DFT results

Compound  Symmetry  System  Functional  Remark  Result  expt.
SrHOI  P6_3mc, #186  -  HSE06  -  formation enthalpy -1.98 eV per atom  -
cotunnite (PbCl2)  Pnma, #62  +0.75% shear strain between [010] and [100]  HSE06  -  m_e* 0.91 m0  -
Sc5P4S  I4/mmm, #139  at 3 GPa  PET-OMAD-S (machine-learned potential)  -  atomic volume 17.4 Å^3/atom  -
ZrMnSb  P4/nmm, #129  -  r2SCAN  -  density of states within about 0.2 eV of the Fermi energy 0.559 states/eV per atom  -
Zn3Hg3S4Te2  P3m1, #156  -  LDA  doubtful: it includes the strain energy of another functional's geometry  formation enthalpy -0.34 eV per atom  -
C4H5N3O5  P-1, #2  -  HISS  -  m_e* 3.85 m0  -
PtGe3Ni2Si3  Amm2, #38  at 12 GPa  BLYP  -  calculated band gap E_g 0.00 eV  -
Ti2CrN3  I4/mmm, #139  -1.5% biaxial strain in the (001) plane  LDA  -  density of states within about 0.2 eV of the Fermi energy 0.451 states/eV per atom; near-E_F spin polarization 11.66 %; largest local spin magnetic moment μ_spin 1.644 μ_B; energy difference ΔE with respect to the unstrained lattice 10.83 meV per atom; average in-plane stress (σ_xx + σ_yy)/2 (tensile > 0) -11.96 GPa  -
Y3Si  Pm-3m, #221  -  PBEsol  -  density of states within about 0.4 eV of the Fermi energy 1.087 states/eV per atom  -
NbS  P-6m2, #187  -  WC  -  density of states within about 0.2 eV of the Fermi energy 0.628 states/eV per atom; Fermi velocity averaged over the Fermi surface 5.622 10⁵ m/s  -
CTe2  Pbcn  at 0.5 GPa  LDA  -  harmonic mean of the directional hole effective masses 0.202 m0  -
rock salt GeS  Fm-3m, #225  -  r2SCAN  -  calculated band gap E_g 0.00 eV  GeS (Pnma): band gap = 1.59 eV (single crystal, room-temperature absorption)
HfW2Se4Te2  P3m1  -  r2SCAN+rVV10  -  density of states within about 0.2 eV of the Fermi energy 0.354 states/eV per atom  -
C3H6Cl6Si3  P-1, #2  at 0.5 GPa  rVV10  doubtful  m_e* 3.37 m0  -
CN6O  Pnma  +0.75% biaxial strain in the (001) plane  LDA  doubtful: the differences between the cells may be largely numerical noise or rounding  m_e* 3.17 m0  -
MnCo2Ni  I-4m2, #119  -  LDA  -  lowest zone-center optical phonon frequency (negative if imaginary) 223.5 cm-1  -